crystal; space group; case; theory; remark; result; experiment
cubic perovskite NbNaO₃; -; at a pressure of 8 GPa; AFQMC; -; bulk modulus 236 GPa; NbNaO3 (Pbcm) at ambient pressure: bulk modulus 157.5 GPa (298 K)
hexagonal LiO; P6₃/mmc; -; ωB97X; -; calculated band gap 10.08 eV; optical gap 3.0 eV (powder, 295 K, UV/Vis diffuse reflectance)
MnFe5Al4; P4/mmm; -; LDA; doubtful; lowest optical phonon at the zone centre (negative if imaginary) 111.5 cm⁻¹; -
Pb2Hg3SnS6; P3m1; -; HSE06; -; calculated band gap 0.00 eV; -
ZnPd₂Ag; P4/mmm; initially P4/mmm; HSE06; -; "density of states within about 0.2 eV of the Fermi level 0.196 states/eV per atom; shear modulus (Hill average) 44.54 GPa; Young's modulus (Hill average) 119.9 GPa; energy relative to the Fm-3m structure -47.96 meV/atom; Poisson's ratio (Hill average) 0.346; longitudinal speed of sound in a polycrystal 4.239 km/s"; -
Ni2GaS4; Fd-3m; -; PBEsol; -; volume 16.1 Å³ per atom; -
Sc₅Sb; Cmmm; at a pressure of 0.5 GPa; SCAN+rVV10; -; density of states within about 0.2 eV of the Fermi level 1.507 states/eV per atom; -
MnAu₄Te₄; I4̄2m; -; HSE03; -; largest spin moment on one atom 4.394 μB; -
Kr; R3̄m; -; HSE06+D3; -; volume 55.7 Å³ per atom; -
Bi₄Se₇S; Cm; uniaxial strain ∥ [010]: -2.4%; HSE06+D3(BJ); -; calculated smallest direct gap 1.303 eV; -
NbMo3CN3; P3m1; +1.6% biaxial strain in the (0001) plane; LAK; -; density of states within about 0.2 eV of the Fermi level 0.322 states/eV per atom; -
Ca2La3YO8; Amm2; -; MACE-MPA-0 (machine-learned potential); -; volume 16.1 Å³ per atom; -
AlIn₄Sb₅; Cm; -; WC; doubtful: it includes the strain energy of another functional's geometry; formation energy -0.09 eV per atom; -
La2Y3PdPt; P-1; +1.5% biaxial strain in the (001) plane, other dimensions held; PBEsol; -; "density of states within about 0.4 eV of the Fermi level 1.192 states/eV per atom; energy relative to the unstrained cell 4.537 meV/atom; mean in-plane stress, positive in tension 1.743 GPa"; -
GeH₄; I4̄3m; -; rev-vdW-DF2; doubtful: two programs disagree under rev-vdW-DF2; volume 15.1 Å³ per atom; -
Mn5Ge2; C2/c; -; PBEsol+DMFT; -; "largest lasting moment of a d shell in the paramagnet 3.330 μB; largest instantaneous moment of a d shell 3.529 μB"; -
GaNi₂Ti; P4/mmm; (001) plane strained biaxially by +0.8%; r2SCAN; -; strain normal to the (001) plane -0.829 %; -
ScNa₂H₅; P4/mmm; -; PBEsol; -; hole mass (harmonic mean over directions) 0.817 m_e; -
Bi₄Te₄SeS; P2/m; ε = -2.25% along [010], all other strain components zero; GW (G0W0 from r2SCAN); -; calculated smallest direct gap 0.696 eV; -
Fe₇Pd₃; C2/m; alternating spin-up and spin-down (010) planes; HSE06; -; "density of states within about 0.4 eV of the Fermi level 0.426 states/eV per atom; largest spin moment on one atom 3.454 μB"; -
GaAlNb₆C₂; Amm2; (010) plane strained biaxially by +2%; PET-OMat-S (machine-learned potential); -; volume 15.5 Å³ per atom; -
CoPbNaH₆; Cm; -; LDA; doubtful: it includes the strain energy of another functional's geometry; formation energy -0.19 eV per atom; -
Hg2MnPN4; Fmm2; -; HSE06; -; largest spin moment on one atom 3.603 μB; -
FeCo10Ni; Pmm2; at 20 GPa; OFR2; -; calculated band gap 0.00 eV; -